In the lab, GdO4Ta (P2/c) shows a volume of 12.61 Å³/atom (diffraction). At the r2SCAN level, scheelite GdO4Ta shows a V/N of 12.8 Å³/atom.